Formula & Symmetry & System & expt. & Method & Result \\
\hline
Rb$_3$Mo$_7$S$_{14}$F$_3$ & C2/m & - & - & r2SCAN+rVV10 & calculated smallest valence-to-conduction band separation at the same k-point 1.39 eV \\
KPbNbTcO$_6$ & F$\bar{4}$3m & - & - & HSE06+D3 & calculated density 7.19 g/cm3 \\
La$_2$NbReN$_6$ & R3 & - & - & DD-r2SCANH with spin-orbit coupling & calculated band gap 1.57 eV \\
InSe & P2$_1$/c & - & - & vdW-DF3-opt2 & volume 26.5 Å³ per atom \\
Cs$_3$Mo$_2$I$_9$ & R3m & - & - & r2SCAN+rVV10 & maximum local magnetic moment 2.28 Bohr magnetons; saturation magnetic polarisation J$_s$ 0.12 T \\
CuSeO$_4$·H$_2$O & P$\bar{1}$ & - & - & r²SCAN & magnetic moment 0.00 μ_B/atom \\
K2OsI6 & P21/c & - & - & GGA-PBE & calculated density 4.64 g/cm3; decomposition energy (negative if stable) 95 meV per atom; atomization energy per atom 2.59 eV atom⁻¹; total DOS at the Fermi energy 0.77 per eV per atom \\
MnPdAs & F$\bar{4}$3m & - & - & GGA-PBE & maximum local magnetic moment 3.85 Bohr magnetons; saturation magnetic polarisation J$_s$ 0.88 T; absolute value of the spin polarization at E$_F$ 54 %; FM stabilisation energy against the most favourable competing order 135 meV per magnetic atom \\
KMnTe2 & I-4m2 & - & - & r²SCAN & magnetic moment 1.00 μ_B/atom \\
NaNbO$_2$ & P$\bar{6}$m2 & - & NaNbO2 (P63/mmc): volume 11.01 Å³/atom (diffraction) & r²SCAN & volume 10.9 Å³ per atom \\
NaBaH3 & I4/mcm & - & - & r²SCAN & volume 15.7 Å³ per atom \\
Cs$_4$Mn$_3$V$_4$O$_{15}$ & C2/m & species: O2 & - & r2SCAN+U & ΔE for O$_2$ release 5.57 eV per molecule; mass of O$_2$ liberated in step 1 per unit mass of starting material 1.8 % \\
Rh$_2$VGa & Fm$\bar{3}$m & - & - & GGA-PBE & calculated density 9.69 g/cm3; decomposition energy (negative if stable) 46 meV per atom; atomization energy per atom 5.35 eV atom⁻¹; total DOS at the Fermi energy 1.49 per eV per atom \\
URhPtGaSi & Cmme & - & - & r²SCAN & formation energy from the elements -0.80 eV atom⁻¹ \\
Cs$_3$TlBr$_6$ & R$\bar{3}$c & - & - & HSE & calculated band gap 2.13 eV \\
NiFe$_3$O$_6$ & Pc & - & - & r2SCAN+U & calculated density 5.40 g/cm3 \\